Calculated properties

crystal; space group; case; functional; computed direct band gap [eV]; experiment
magnesium germanium nitride; I-42d; biaxial ε∥ = -3.6%, (110) plane; HSE06; 4.204; MgGeN2 (Pna21): band gap 4.28 eV (film, optical transmittance)
wurtzite InP; P63mc; -2.4% uniaxial strain along [11-20], other dimensions held; TASK; 1.876; InP (P63mc): band gap 1.42 eV (nanostructure, 300 K, photoluminescence)